First-principles data

Crystal; Space group; Functional; V/N [Å^3/atom]; expt.
EuTiO3; Pm-3m; r2SCAN; 11.9; volume = 11.91 Å³/atom (diffraction)
Sc6PdBi2; P-62m; r2SCAN; 23.5; -
orthorhombic LuCrB₄; #55; r2SCAN; 9.4; -
triclinic C₂₀H₆F₈N₆O₆; #2; r²SCAN+rVV10; 10.6; volume = 11.23 Å³/atom (173 K, diffraction)
K3V2Cl9; P63/mmc; r²SCAN+U+rVV10; 25.2; -
trigonal Rb₃Cu₂MgBr₉; #164; r²SCAN+rVV10; 27.8; -
hexagonal SrCoOSe; #186; r2SCAN; 20.0; -
trigonal Ca₂PtIn₆; #164; r2SCAN; 24.8; -